rubidium lanthanum sulfide RbLaS₂ (R3̄m), +2% isotropic strain within the (0001) plane by DFT (PBE) → elastic strain energy 6.092 meV/atom, mean in-plane stress (negative in compression) 1.586 GPa
magnesium tin oxide MgSn₂O₅ (Cmcm) by DFT (PBE) (remark: doubtful) → hole effective mass mh* harmonically averaged over directions 1.647 m0
ordered CsBr₀.₅I₀.₅ (P4/mmm) by PET-OMAD-S (machine-learned potential) → G_Hill 4.69 GPa, polycrystalline Young's modulus (Hill) 12.25 GPa, elastic stiffness c11 16.51 GPa, elastic stiffness c12 11.74 GPa, elastic stiffness c13 3.24 GPa, elastic stiffness c33 25.23 GPa
Bi₂SbTe₃ (P3̄m1) by PET-OMat-S (machine-learned potential) (remark: doubtful: it relaxed to a cell whose proportions differ from the given one's by over 8%) → bulk modulus 46 GPa
zirconium tantalum titanium silicide ZrTaTi₂Si₄ (Pmmm), -1.2% isotropic strain within the (100) plane by DFT (PBEsol) → density of states within about 0.2 eV of the Fermi energy 0.529 states/eV per atom, elastic strain energy 3.325 meV/atom, mean in-plane stress (negative in compression) -2.599 GPa
calcium magnesium silicide CaMgSi (Pnma) by DFT (PBE) → maximum first-shell bond length around silicon 3.202 angstrom
iron cobalt boride FeCoB (Ima2), +3% isotropic strain within the (001) plane by DFT (PBEsol) → density of states within about 0.2 eV of the Fermi energy 0.738 states/eV per atom, spin polarisation in the vicinity of the Fermi level -27.38 %, maximum site-projected spin moment 2.017 μB, elastic strain energy 21.23 meV/atom, mean in-plane stress (negative in compression) 12.93 GPa
SiO₂ (Ima2), [100] axis strained uniaxially by -0.75% by PET-MAD-S 1.6 (machine-learned potential) → cell volume per atom 17.8 Å³ per atom [observed: unstrained SiO2 (P3221): volume = 12.56 Å³/atom (298 K, diffraction)]
GeSi₂O₆ (C222), [001] axis strained uniaxially by -0.5% by DFT (r2SCAN) → average electron effective mass 0.54 m0
strontium vanadium boride Sr₃V₇B₂ (P6₃/mmc) by DFT (PBE) → lattice parameter a 5.609 angstrom, c-axis lattice parameter 16.31 angstrom
SrYCoO4 (Cmmm), Amm2 order with 67% unlike pairs by DFT (PBEsol) → maximum site-projected spin moment 0.223 μB, relative energy E_rel (reference: I4mm ordering) 16.86 meV/atom
indium aluminum germanide InAlGe (P6₃/mmc), under 2 GPa pressure by DFT (PBEsol) → lattice parameter a 4.345 angstrom, c-axis lattice parameter 7.723 angstrom, calculated density 5.640 g/cm^3, mean nearest-neighbor separation 2.728 angstrom, smallest first-neighbour distance of germanium 2.509 angstrom, maximum first-shell bond length around germanium 2.509 angstrom
ordered Sn₀.₅Ge₀.₅Se (Cm) by PET-OMat-S (machine-learned potential) (remark: doubtful: it includes the strain energy of another functional's geometry) → heat of formation -0.32 eV/atom
NbW3S7Se (Pm) by LAK (remark: doubtful: it includes the strain energy of another functional's geometry) → heat of formation -0.86 eV/atom
ScAlB₂N₄ (P3m1) by DFT (PBEsol) → hole effective mass mh* harmonically averaged over directions 0.829 m0
beryllium zinc selenide BeZnSe₂ (P3m1), [0001]–[112̄0] shear strain: +1.5% by PET-OMat-S+D3(BJ) (machine-learned potential) → elastic strain energy 0.483 meV/atom, τ 0.503 GPa